crystal & space group & case & theory & result & measured \\
\hline
ordered MnIn$_{0.5}$Ga$_{0.5}$ & P4/mmm & in the unit cell of Ti$_2$InGa & DFT-r2SCAN & frequency of the lowest Γ-point optical mode (negative values denote imaginary frequencies) 74.66 cm-1 & - \\
Ba$_2$SrZn$_3$O$_6$ & C2 & - & DFT-HSE06 & CBM effective mass 0.38 m₀ & - \\
Cs2NaRhCl6 & Fm-3m & - & TM & volume per atom 26.4 Å³/atom & - \\
chalcopyrite AgGaTe$_2$ & - & - & DFT-PBEsol & volume per atom 29.8 Å³/atom & volume = 29.51 Å³/atom (diffraction) \\